Simulation summary

With DFT (PBEsol), we obtain for delafossite copper indium oxide (+0.5% [0001] uniaxial strain) (remark: without LO-TO splitting) a highest phonon wavenumber at q = 0 (without LO–TO splitting) of 655 cm⁻¹. In experiments on unstrained CuInO2 (3-layer polytype, R-3m), the highest zone-centre phonon is 678 cm⁻¹ (powder, Raman).
With PBEsol+D3(BJ), we obtain for tetragonal CsCd$_4$P$_2$As (space group P4/mmm, No. 123) (remark: without LO-TO splitting) a highest phonon wavenumber at q = 0 (without LO–TO splitting) of 268 cm⁻¹.
With DFT (r2SCAN), we obtain for In2Se (space group P-3m1) (on the lattice of In2Te) (remark: without LO-TO splitting) a highest phonon wavenumber at q = 0 (without LO–TO splitting) of 93 cm⁻¹.
With DFT (r2SCAN), we obtain for K2YBiTe4 (space group P2/m) (remark: without LO-TO splitting) a highest phonon wavenumber at q = 0 (without LO–TO splitting) of 165 cm⁻¹.
Calculations on antiperovskite Sr$_3$PbO ((110) plane strained biaxially by +2%) with DFT (r2SCAN) (remark: without LO-TO splitting) yield a highest phonon wavenumber at q = 0 (without LO–TO splitting) of 239 cm⁻¹.
Calculations on tetragonal Ga$_2$SiS (space group I$\bar{4}$2d, No. 122) (+2% axial strain along [100] at fixed cross-section) with DFT (r2SCAN) (remark: without LO-TO splitting) yield a highest phonon wavenumber at q = 0 (without LO–TO splitting) of 404 cm⁻¹.
Calculations on cubic niobium osmium arsenide (NbOsAs) (space group F$\bar{4}$3m, No. 216) with MACE-MPA-0 (machine-learned potential) (remark: without LO-TO splitting) yield a highest phonon wavenumber at q = 0 (without LO–TO splitting) of 177 cm⁻¹.
Calculations on orthorhombic La-Zn-Al compound LaZnAl (space group Imm2, No. 44) ((001) plane strained biaxially by -1%) with DFT (PBEsol) (remark: without LO-TO splitting) yield a highest phonon wavenumber at q = 0 (without LO–TO splitting) of 276 cm⁻¹.
With hybrid DFT (HSE06), we obtain for cubic Fe-Pd compound Fe$_7$Pd (space group Im$\bar{3}$m, No. 229) (remark: without LO-TO splitting) a highest phonon wavenumber at q = 0 (without LO–TO splitting) of 284 cm⁻¹.
With DFT (PBEsol), we obtain for LiAgPb2Br6 (space group R3) (on the lattice of LiAgPb2Cl6) (remark: without LO-TO splitting) a highest phonon wavenumber at q = 0 (without LO–TO splitting) of 328 cm⁻¹.
Calculations on orthorhombic Ta-Fe-Ir-Rh compound Ta$_2$Fe$_2$Ir$_3$Rh (space group Fmmm, No. 69) with MACE-MPA-0 (machine-learned potential) (remark: without LO-TO splitting) yield a highest phonon wavenumber at q = 0 (without LO–TO splitting) of 220 cm⁻¹.
Calculations on monoclinic Ag$_2$ZnSnS$_4$ (silver zinc tin sulfide) (space group Pc, No. 7) ((001) plane strained biaxially by -0.75%) with DFT (PBEsol) (remark: without LO-TO splitting) yield a highest phonon wavenumber at q = 0 (without LO–TO splitting) of 346 cm⁻¹.